## tetragonal RbCl5 [I4/mmm]
r2SCAN, of the electrons alone, at long wavelengths results
n_max − n_min: 0.556
refraction index: 1.676

## orthorhombic Na2NiF4 [Pbam]
r2SCAN+U results
enthalpy of formation: -2.71 eV atom⁻¹

## orthorhombic CaBi2 [Cmcm]
r²SCAN results
magnetic moment: 0.00 μB per atom

## hexagonal CaF2 [P-62m]
PET-OMAD, Reuss's bound at 300 K (on a structure that the potential relaxed and DFT didn't) results
Reuss bulk modulus at 300 K from a machine-learning interatomic potential: 81 GPa
experimental value: CaF2 (fluorite, Fm-3m): bulk modulus 86.4 GPa (isotropic polycrystalline average)

## KCrF3 [I4/mcm]
r2SCAN+rVV10 results
hole effective mass in the heaviest direction: 15.07 m0
energy separation to the next band at the valence band maximum: 0.40 eV
smallest splitting between the lowest and next conduction bands near the conduction band minimum: 0.00 eV
minimum VB1–VB2 splitting over states near the VBM: 0.00 eV

## Rh6BiSbAs3 [P-6m2]
linear response in PBEsol results
electron-phonon coupling parameter λel-ph: 0.45

## orthorhombic RbPd2As2 [Cmcm]
r²SCAN results
ρph(300 K) along the most conductive axis: 29.11 μΩ·cm

## Nd4Cu3As8 [P-42m]
r²SCAN results
density: 7.20 g cm⁻³
decomposition energy ΔEd (compound minus competing phases): 44 meV/atom
N(EF): 0.38 per eV per atom

## monoclinic LiBePdBr5 [Pm]
r2SCAN+rVV10 results
enthalpy of formation: -0.94 eV atom⁻¹

## rhombohedral Pd3Tl2Se2 [R-3m]
GGA-PBE results
density: 9.57 g cm⁻³
decomposition energy ΔEd (compound minus competing phases): -16 meV/atom
E_coh: 3.26 eV atom⁻¹
N(EF): 0.54 per eV per atom

## triclinic TlGaSn2Se6 [P1]
r2SCAN+rVV10 results
mean sound velocity (Debye average): 1.43 km s⁻¹
highest acoustic velocity v_max over all propagation directions: 2.99 km s⁻¹
min. single-crystal sound speed (all directions): 0.80 km s⁻¹
polycrystalline acoustic impedance: 14.1 MRayl
Cahill–Watson–Pohl κL,min at T = 300 K: 0.30 W/m-K

## Sc2TcAg [P4/mmm]
r²SCAN results
density: 6.69 g cm⁻³
decomposition energy ΔEd (compound minus competing phases): -16 meV/atom
E_coh: 4.60 eV atom⁻¹
N(EF): 0.60 per eV per atom

## α-MnS [Fm-3m]
HSE results
atomic volume: 17.6 Å3/atom
experimental value: volume 17.82 Å³/atom (diffraction)

## monoclinic La(OH)Se [P21/m]
r²SCAN results
magnetic moment: 0.00 μB per atom

## rhombohedral TiP2S6 [R3]
r2SCAN+rVV10 results
magnetic moment: 0.00 μB per atom

## tetragonal CaNbO2N [P4bm]
r2SCAN+rVV10 results
density: 4.81 g cm⁻³
E_coh: 6.46 eV atom⁻¹

## NaYCu2As2 [P-3m1]
r²SCAN results
atomic volume: 19.4 Å3/atom

## Sr2TiO4 [P4/mmm]
r²SCAN results
enthalpy of formation: -3.32 eV atom⁻¹
experimental value: Sr2TiO4 (I4/mmm): formation enthalpy -2288 kJ/mol (298 K, Kubaschewski's thermochemical tables)

## LuMnC2 [Pnma]
r²SCAN results
site magnetic moment (max.): 2.01 μ_B
spontaneous magnetization: 0.00 T
absolute value of the spin polarization at EF: 0.0 %
E(lowest non-FM order) − E(FM): -43 meV per magnetic atom

## cubic KF [Fm-3m]
HSE results
calculated min. direct gap: 8.26 eV
experimental value: band gap 10.7 eV (rocksalt)

## cubic ThRhSb [F-43m], temperature: 300
Boltzmann equation in PET-OMat, on a structure that the potential relaxed and DFT didn't results
proportion of lattice thermal conductivity due to interband phonon tunnelling at 300 K (Boltzmann transport, machine-learned interatomic potential): 3 %
Γ_4ph/Γ_total of heat-carrying modes (300 K, BTE, ML potential): 11 %
Λ50 at 300 K (phonon BTE, MLIP): 19.7 nm

## cubic YMgPd2 [Fm-3m]
GGA-PBEsol results
magnetic moment: 0.00 μB per atom

## LiWO3(OH)·H2O [P21]
r2SCAN+rVV10 results
magnetic moment: 0.00 μB per atom

## hexagonal CaNbB4 [P6/mmm]
r²SCAN results
enthalpy of formation: -0.59 eV atom⁻¹